Simulation summary

Crystal; Space group; Method; Computed energy gap [eV]; measured
C22H15NOS; No. 2; DFT-HSE06; 2.6; -
KAl(BH4)4; Fddd; DFT-HSE06; 8.0; -
Ba3MgRhO6; R-3c; DFT-HSE06; 1.6; -
In5Sn2Bi; No. 55; DFT-HSE06; 0.0; -
PbZnSn2Cl8; P-1; DFT-HSE06; 3.8; -
Zr2Fe3Ga; No. 194; DFT-r2SCAN; 0.0; -
Ba2GeTe3; C2/c; DFT-HSE06; 2.3; -
PaI3Br; No. 12; r2SCAN+rVV10; 0.9; -
C10H14MnO12; No. 15; DFT-HSE06; 3.9; -
Hf3Fe8Al; No. 160; DFT-r2SCAN; 0.0; -
CuAuGa2Te4; I-4; r2SCAN+rVV10; 0.4; -
Ba3LaV3O12; No. 8; DFT-HSE06; 5.0; -
LaScF6; No. 225; DFT-HSE06; 9.3; -
CsNpSiS4; No. 2; DFT-HSE06; 3.2; -
Rb2CuBrCl3; No. 41; DFT-HSE06; 2.4; -
Sr5AgO6; No. 12; DFT-HSE06; 1.5; -
C8H4N16O2; No. 14; DFT-HSE06; 2.8; -
TiVO4; No. 20; DFT-HSE06; 1.6; -
PtTe; No. 166; DFT-HSE06; 0.0; band gap = 0 eV (a metal, no gap)
ordered ZrAsTe0.5S0.5; No. 44; DFT-HSE06; 0.0; -
TiRuCl6; No. 157; DFT-HSE06; 2.2; -
Ca2SnO4; Cmce; DFT-HSE06; 4.8; Ca2SnO4 (Pbam): band gap = 5.05 eV
barium hexahydroxocuprate(II); No. 14; r2SCAN+U; 2.6; -
Rb3Ti3P7S25; No. 173; DFT-HSE06; 2.3; -
KGd2AgS4; No. 63; DFT-HSE06; 2.2; -
KNiBr3; No. 194; DFT-HSE06; 3.6; -
LaCuSnTeSe2; No. 63; DFT-HSE06; 1.4; -
Li2PbPaCl8; No. 2; DFT-HSE06; 3.3; -
Ba3AlP3; No. 64; DFT-HSE06; 1.3; -
Ni2AuIn; No. 225; DFT-HSE06; 0.0; -
BaMn2FeSi2O9; No. 5; DFT-HSE06; 2.1; -
KNpO3; Pnma; DFT-HSE06; 2.7; -